First-principles data

HSEsol run on CuAlTe2 [I-42d, tetragonal] finished: theoretical energy gap = 2.23 eV; vs experiment: band gap 2.06 eV (chalcopyrite, 300 K)
HSE06 run on In12RuV3O28 [Cm] finished: theoretical energy gap = 2.40 eV
HSE06 run on CuAu2AsS4 [I-42m, tetragonal] finished: theoretical energy gap = 0.25 eV
HSE06 run on ZnTiN2 [I-42d, tetragonal] finished: theoretical energy gap = 2.74 eV
DD-RSH-CAM with spin-orbit coupling run on Bi2Ga4O9 [Pbam] finished: theoretical energy gap = 5.07 eV; vs experiment: band gap 2.75 eV (powder)
r2SCAN+rVV10 run on Sn15VTe16 [Im-3m, cubic] finished: theoretical energy gap = 0.00 eV
HSE06 run on V3SeCl7 [P63mc, hexagonal] finished: theoretical energy gap = 2.24 eV
QSGW run on GeS [Cmcm, orthorhombic] finished: theoretical energy gap = 1.20 eV; vs experiment: GeS (orthorhombic layered, Pnma): band gap 1.69 eV (80 K, optical absorption)
HSE06 run on Zn2Mo3O8 [P63mc, hexagonal] finished: theoretical energy gap = 3.00 eV; vs experiment: band gap 1.75 eV (polar hexagonal A2Mo3O8 (kamiokite type), single crystal, optical transmittance)
HSE06 run on Na8Tl7Ni8ScF48 [P312, trigonal] finished: theoretical energy gap = 4.05 eV
HSE06 run on Sr3WO6 [P21/c, monoclinic] finished: theoretical energy gap = 4.60 eV
HSE06 run on Na2UGeO6 [P42/m, tetragonal] finished: theoretical energy gap = 4.54 eV
r2SCAN0 run on Pd8Pt7SnF48 [R-3, rhombohedral] finished: theoretical energy gap = 4.64 eV
HSE06 run on In2GeSe [I-42d] finished: theoretical energy gap = 0.48 eV
evGW0 run on BeGeAs2 [I-42d, tetragonal] finished: theoretical energy gap = 1.60 eV
HSE06 run on IrB26N27 [Cm, monoclinic] finished: theoretical energy gap = 3.34 eV
r²SCAN run on Y3Ni6Zn5 [Immm, orthorhombic] finished: theoretical energy gap = 0.00 eV
r2SCAN+rVV10 run on MgMnF5 [C2/c, monoclinic] finished: theoretical energy gap = 0.74 eV
HSE06 run on CaTm2Ge4O12 [P4/nbm, tetragonal] (remark: 4f levels left out) finished: theoretical energy gap = 5.20 eV
r²SCAN run on YRu3B2 [P6/mmm, hexagonal] finished: theoretical energy gap = 0.00 eV; vs experiment: band gap 0 eV (a metal, no gap)
r²SCAN run on BaGeSi3O9 [P-6c2] finished: theoretical energy gap = 4.84 eV
r²SCAN run on Cu8Zn7Mo12O48 [P1, triclinic] finished: theoretical energy gap = 0.00 eV
HSE06 run on osarsite (OsAsS) [P21/c, monoclinic] finished: theoretical energy gap = 1.91 eV; vs experiment: optical gap 1.3 eV (298 K, approximate, diffuse reflectance)
r2SCAN+U run on kieserite-type CoSO4·H2O finished: theoretical energy gap = 3.69 eV